Calculated properties

With PET-MAD-S 1.6 (machine-learned potential), we obtain for orthorhombic B2CdCo in Amm2, orthorhombic (at 5 GPa) an average volume per atom of 10.4 Å³/atom.

Calculations on monoclinic ordered Sn0.5Si0.5Se2 in C2, monoclinic (+1% biaxial strain in the (001) plane) with DFT (PBEsol) yield an average volume per atom of 31.0 Å³/atom.

With PW91, we obtain for SeZn an average volume per atom of 23.4 Å³/atom. In the lab, it shows a volume of 22.55 Å³/atom (diffraction).

Calculations on cubic ordered InSb0.25As0.75 in P-43m, cubic (+3% biaxial strain in the (001) plane) with GFN1-xTB (tight binding) yield an average volume per atom of 30.0 Å³/atom.

With DFT (PBEsol), we obtain for monoclinic GeO5SrTi in P2_1/c, monoclinic (-2.4% biaxial strain in the (001) plane) an average volume per atom of 12.3 Å³/atom. In experiments on unstrained GeO5SrTi (P21/c), the volume is 12.75 Å³/atom (diffraction).

With PBE+U, we obtain for SrYNiO4 in Pnma an average volume per atom of 12.8 Å³/atom.

With PBE+D3(BJ), we obtain for hexagonal AsNbS4 in P-6m2, hexagonal an average volume per atom of 19.1 Å³/atom.

Calculations on Zn2SiO4 in I-42d (-0.75% biaxial strain in the (001) plane) with rigid-ion Morse (force field) yield an average volume per atom of 11.3 Å³/atom. When unstrained Zn2SiO4 (R-3) is measured, the volume is 12.52 Å³/atom (diffraction).

With DFT (PBE), we obtain for rhombohedral BaHfO6Sc2 in R32, rhombohedral an average volume per atom of 13.5 Å³/atom.

Calculations on Cd4Pb2S5Te in P3m1 with DFT (PBE) yield an average volume per atom of 30.4 Å³/atom.

Calculations on monoclinic ordered Sn0.125Si0.875 in Pm, monoclinic (-1% biaxial strain in the (001) plane) with PET-OMat-S (machine-learned potential) yield an average volume per atom of 21.7 Å³/atom.

With DFT-LDA, we obtain for tetragonal CoO6RuSb2 in P4mm, tetragonal (at 1 GPa) (remark: doubtful: it relaxed to a cell whose proportions differ from the given one's by over 8%) an average volume per atom of 11.3 Å³/atom.

Calculations on Zr3Co3Ge2Si in P-6 with RPBE (remark: doubtful) yield an average volume per atom of 15.7 Å³/atom.

Calculations on rhombohedral Al2O3Rb2S in R-3m, rhombohedral with DFT (PBE) yield an average volume per atom of 20.6 Å³/atom.

Calculations on trigonal MoS3SeSn in P3m1, trigonal with PBE+D3(BJ) yield an average volume per atom of 20.1 Å³/atom.

Calculations on Cu with DFT (PBE) yield an average volume per atom of 12.0 Å³/atom. In the lab, it shows a volume of 11.49 Å³/atom (180 K, diffraction).

With DFT-LDA, we obtain for monoclinic Al3BIn2N6 in Cm, monoclinic an average volume per atom of 10.9 Å³/atom.

Calculations on tetragonal BrClCsIn in P4mm, tetragonal with MACE-MPA-0 (machine-learned potential) yield an average volume per atom of 35.5 Å³/atom.

Calculations on orthorhombic Fe2MnNi7Pt2 in Pmmm, orthorhombic with MACE-MPA-0 (machine-learned potential) yield an average volume per atom of 12.2 Å³/atom.

Calculations on defect chalcopyrite Al2Se4Zn (-3% uniaxial strain along [001]) with DFT (PBE) yield an average volume per atom of 24.6 Å³/atom. When unstrained Al2Se4Zn (I-4) is measured, the volume is 23.58 Å³/atom (diffraction).

Calculations on monoclinic Al8CoCu3 in C2, monoclinic (+1% biaxial strain in the (001) plane) with EAM (force field) yield an average volume per atom of 15.8 Å³/atom.

Calculations on InP (-3% biaxial strain in the (001) plane) with DFT-LDA yield an average volume per atom of 24.2 Å³/atom. In experiments on unstrained InP (F-43m), the volume is 25.27 Å³/atom (diffraction).

Calculations on HfNb3O8 in Immm (+3.6% biaxial strain in the (010) plane) with DFT (r2SCAN) yield an average volume per atom of 12.6 Å³/atom.

Calculations on tetragonal ordered Hf0.5Zr0.5GeO4 in I-4, tetragonal (+1% biaxial strain in the (100) plane) with MACE-MPA-0 (machine-learned potential) yield an average volume per atom of 10.8 Å³/atom.